{"formula": "Zn15PtTi16O48", "sg": "P1", "xc": "r2SCANh", "volume [A^3/atom]": 10.3}
{"formula": "Sr14Ni7O27", "sg": "P3", "xc": "DFT (r2SCAN)", "volume [A^3/atom]": 13.1}
{"formula": "Ag2GeS3", "sg": "Cmc21", "xc": "r2SCAN+rVV10", "volume [A^3/atom]": 21.9, "measured": "volume 22.06 Å³/atom (diffraction)"}
{"formula": "monoclinic CsLa₁₈O₂₇", "sg": "C2/m, #12", "xc": "DFT (r2SCAN)", "volume [A^3/atom]": 20.1}